1. Rb2MnBr5 (P4/mmm): r2SCAN mean atomic volume 35.9 Å^3/atom
2. FeGa3O6 (Pm): r2SCAN mean atomic volume 11.2 Å^3/atom
3. rhombohedral CsGeBr3 (R3m): rev-vdW-DF2 mean atomic volume 34.9 Å^3/atom
4. half-Heusler LuNiSb: r2SCAN mean atomic volume 20.1 Å^3/atom; vs experimental value: volume 20.04 Å³/atom (diffraction)
5. NaMgN (P63/mmc): r2SCAN mean atomic volume 14.5 Å^3/atom
6. Ba2B6O11 (Pm): r2SCAN mean atomic volume 10.8 Å^3/atom
7. AlOF (P-3), no spin: r2SCAN+rVV10 mean atomic volume 9.7 Å^3/atom
8. L21 ScCo2Sn: r2SCAN mean atomic volume 15.0 Å^3/atom; vs experimental value: volume 14.81 Å³/atom (diffraction)
9. Co9P (C2/m): r2SCAN mean atomic volume 10.8 Å^3/atom
10. OsBe2 (P-62m), no spin: PBE mean atomic volume 11.0 Å^3/atom
11. NaGaTi2O6 (Amm2), no spin: r2SCAN mean atomic volume 12.4 Å^3/atom
12. LuY2Mg3Cu3 (Amm2): r2SCAN mean atomic volume 20.9 Å^3/atom
13. KNa5O3 (I-4m2): r2SCAN mean atomic volume 15.2 Å^3/atom
14. Cs2CuAuCl6 (I4/mmm): HSEsol mean atomic volume 27.9 Å^3/atom
15. Li12LaMg16 (I-43m): r2SCAN mean atomic volume 21.7 Å^3/atom
16. silver(I) periodate (I-42m): r2SCAN+rVV10 mean atomic volume 15.2 Å^3/atom; vs experimental value: AgIO4 (I41/a): volume 14.51 Å³/atom (diffraction)
17. Er2Rh5Zn3 (R-3m): r2SCAN mean atomic volume 15.5 Å^3/atom
18. AlB2-type calcium diboride: PBE mean atomic volume 12.2 Å^3/atom
19. CeNiC2 (Amm2): PBE mean atomic volume 13.1 Å^3/atom
20. Sr2FeAlO6 (P4/mmm): r2SCAN mean atomic volume 10.8 Å^3/atom
21. Li2PdF6 (P-31m): r2SCAN+rVV10 mean atomic volume 11.2 Å^3/atom; vs experimental value: Li2PdF6 (P21/c): volume 10.73 Å³/atom (diffraction)
22. HfCl2F2 (I4/mmm): r2SCAN+rVV10 mean atomic volume 23.8 Å^3/atom
23. CsAgS (Cmcm): PBE mean atomic volume 43.4 Å^3/atom
24. LiMn2F5 (P-1): PBE mean atomic volume 12.5 Å^3/atom